{"formula": "CaMg2P2", "sg": "P-3m1", "xc": "DFT-HSE06", "calculated smallest direct gap [eV]": 3.19}
{"formula": "BaAgO2", "sg": "P4/mmm", "xc": "DFT-r2SCAN", "transparency bandwidth above the lowest plasmon energy [eV]": 0.00, "hyperbolic bandwidth [eV]": 1.75, "chroma √(a*² + b*²)": 33, "CIE 1976 lightness (L*)": 56, "a*": 19, "CIE 1976 colour parameter b*": 26}
{"formula": "Ba2MgO3", "sg": "C2/c", "xc": "DFT-r2SCAN", "heat of formation [eV/atom]": -2.80}
{"formula": "NaMgBi(001) surface", "sg": "Pbca", "xc": "DFT-r2SCAN", "IP [eV]": 3.33}
{"formula": "GaHfN2", "sg": "P3m1", "xc": "r2SCAN+rVV10, for the best-conducting or the mean polarisation", "photon energy for an interband contribution of 1 to the imaginary permittivity (light polarized along the best-conducting direction or polarization-averaged) [eV]": 0.80, "lowest plasmon energy for the electric field along the most conductive direction or averaged over directions [eV]": 2.59}
{"formula": "LaCoGe", "sg": "P4/nmm", "xc": "DFT-r2SCAN", "shear modulus [GPa]": 35, "modulus of elasticity [GPa]": 87}
{"formula": "NdCrGeO5", "sg": "Pbam", "case": "(201) surface", "xc": "DFT-r2SCAN", "surface formation energy [J/m^2]": 1.44}
{"formula": "InZrS3", "sg": "P-3m1", "xc": "DFT-HSE06", "calculated bandgap [eV]": 1.58}
{"formula": "cinnabar-type HgSe", "sg": "P3221", "xc": "r2SCAN+D4", "volume [Å³/atom]": 26.7, "measured": "HgSe (F-43m): volume 28.07 Å³/atom (diffraction)"}
{"formula": "NiCr2O7", "sg": "P-1", "xc": "r2SCAN+U", "compression modulus [GPa]": 13}
{"formula": "Ra8Hg4Sn3Bi", "sg": "Pm-3m", "xc": "anisotropic Eliashberg theory in r2SCAN", "anisotropic Migdal–Eliashberg critical temperature T_c calculated with r²SCAN [K]": 0.0}
{"formula": "Cs2LuGaO4(010) surface", "sg": "Cc", "xc": "DFT-r2SCAN", "surface formation energy [J/m^2]": 0.83}
{"formula": "SmY2Ta3O12", "sg": "P2/c", "xc": "DFT-r2SCAN", "remark": "4f levels left out", "calculated bandgap [eV]": 4.56}
{"formula": "AlTi4N5", "sg": "P3m1", "xc": "DFT-r2SCAN", "theoretical density [g cm⁻³]": 4.95, "formation energy ΔE_cp relative to the most competing phases [meV per atom]": 29, "cohesive energy E_c [eV/atom]": 6.48, "electronic density of states at the Fermi level N(E_F) [per eV per atom]": 0.33}
{"formula": "CdPt3O4", "sg": "Pm-3n", "xc": "DFT-PBEsol", "volume [Å³/atom]": 12.1}
{"formula": "LuFeCoSi2", "sg": "I-4m2", "xc": "DFT-r2SCAN", "compression modulus [GPa]": 165}